First-principles data

formula  symmetry  system  theory  remark  result  experiment
Sr<sub>4</sub>SiGeO<sub>8</sub>  #65  -  hybrid DFT (HSE06)  -  mean bond length at the Ge site for 6-fold coordination 1.915 Å  -
Au6Ag2In  C2/m  (001) surface, 8.2 Å film  r2SCAN+SOC  -  work function 5.02 eV  -
Ti<sub>6</sub>MoCo<sub>5</sub>  #65  -  EAM (force field)  without LO-TO splitting  highest optical phonon frequency at Γ 298 1/cm  -
Sc6Al2CO  Fm-3m  neutral Al interstitial, 30-atom cell  DFT (r2SCAN)  -  maximum displacement of a host atom from its unrelaxed position 0.688 Å  -
cubic Laves phase YCo<sub>2</sub>  #227  Hf atom occupying an Y lattice site (Hf<sub>Y</sub>), 1-in-8 replacement  MS2  doubtful: it includes the strain energy of another functional's geometry  substitution energy E<sub>sub</sub> -0.46 eV  -
Fe<sub>5</sub>CoNi<sub>4</sub> (101) surface  #83  thickness t = 8.9 Å  hybrid DFT (HSE06)  -  calculated energy band gap 0.00 eV  -
NbCo<sub>4</sub>Ni  #216  neutral Nb-on-Ni antisite (Nb<sub>Ni</sub>), 24 atoms/cell  v2-sregTM  -  density of states within about 0.4 eV of the Fermi energy 1.236 states/eV per atom; spin polarization near E<sub>F</sub> -36.08 %; largest local spin magnetic moment μ<sub>spin</sub> 1.392 μB  -
Ba2Pd4AuSn3  P-4m2  Si substituting for Sn (5-fold site), 16.7% Si  optB86b-vdW  -  density of states within about 0.4 eV of the Fermi energy 0.523 states/eV per atom  -
Ba2In3Bi2  C2/m  (100) surface, 11.5 Å film  optB88-vdW  doubtful: it includes the strain energy of another functional's geometry  γ<sub>surf</sub> 0.44 J/m2  -
CaZnSbH  #156  neutral missing Sb atom (v<sub>Sb</sub>), 36-site supercell, all Δμ = 0 relative to the elemental phases  DFT-PBEsol  doubtful  formation energy E<sub>f</sub> 2.30 eV  -
Ba4Zn2In  R-3m  (11-20) surface, 8.6 Å film  DFT-PBEsol  -  density of states within about 0.2 eV of the Fermi energy 0.918 states/eV per atom  -
Ba4N2HBr  R-3m  -  PET-OMAD-S (machine-learned potential)  -  E<sub>f</sub> -0.93 eV/atom  -
Cd3SbBr3  Pm-3m  -  SevenNet-0 (machine-learned potential)  -  V/N 29.7 Å^3/atom  -
Sn<sub>3</sub>Ge<sub>8</sub>Si  #25  neutral missing Sn atom (v<sub>Sn</sub>) (next to 2 Si and 2 Sn), 24 atoms/cell  hybrid DFT (HSE06)  -  calculated HOMO-LUMO energy gap ΔE<sub>HL</sub> 0.000 eV  -
Zr<sub>2</sub>Sn<sub>3</sub>S<sub>5</sub>Se<sub>5</sub>  #8  atomically thin sheet, 2L  DFT (LDA)  -  work function 6.23 eV  -
TaPt2  Pnma  (001) surface, 8.5 Å film  DFT (r2SCAN)  -  γ<sub>surf</sub> 2.19 J/m2  -
SrAgO2  C2/m  Pt substituting for Ag (10-fold site), 1 in 6  hybrid DFT (HSE06)  -  calculated HOMO-LUMO energy gap ΔE<sub>HL</sub> 0.950 eV; total spin moment per cell 1 μB; largest local spin magnetic moment μ<sub>spin</sub> 0.535 μB  -
Ni2CuAl4  Amm2  (010) surface, 4.1 Å film  r2SCAN+rVV10  doubtful: it includes the strain energy of another functional's geometry  γ<sub>surf</sub> 2.26 J/m2  -
monoclinic FeAsO<sub>4</sub>  -  -  DFT-PBEsol  not the ground state  V/N 12.6 Å^3/atom  volume 12.36 Å³/atom (diffraction)
Ga4Al2PAs5  R3  neutral Ga-on-P antisite, 48-atom cell  DFT (LDA)  doubtful  total spin moment per cell 0.000 μB  -
ordered In<sub>0.25</sub>Ga<sub>0.75</sub> (100) surface  #139  thickness t = 6.1 Å  DFT-PBEsol  -  work function 4.32 eV  -
Zr2TiS6  -  neutral Zr vacancy in a sheet, 27-atom cell  MGGAC  -  calculated widest gap in the density of states around E<sub>F</sub> 1.358 eV; calculated HOMO-LUMO energy gap ΔE<sub>HL</sub> 1.358 eV  -
ScZr<sub>2</sub>Fe  -  (001)-oriented slab, approximately 8 Å thick, indexed in the ordered unit cell, with Co on the outermost Fe sites  hybrid DFT (HSE06)  -  density of states within about 0.2 eV of the Fermi energy 0.547 states/eV per atom; spin polarization near E<sub>F</sub> 7.27 %; largest local spin magnetic moment μ<sub>spin</sub> 1.876 μB  -
SrMn2Ge2  Fmmm  -  SevenNet-l3i5 (machine-learned potential)  doubtful: it relaxed to a cell whose proportions differ from the given one's by over 8%  Voigt–Reuss–Hill shear modulus 31.98 GPa; Young's modulus (Voigt–Reuss–Hill average) 79.40 GPa; elastic constant C<sub>11</sub> 102.0 GPa; elastic constant C<sub>12</sub> 15.79 GPa; elastic constant C<sub>13</sub> 40.10 GPa; elastic constant C<sub>33</sub> 66.24 GPa  -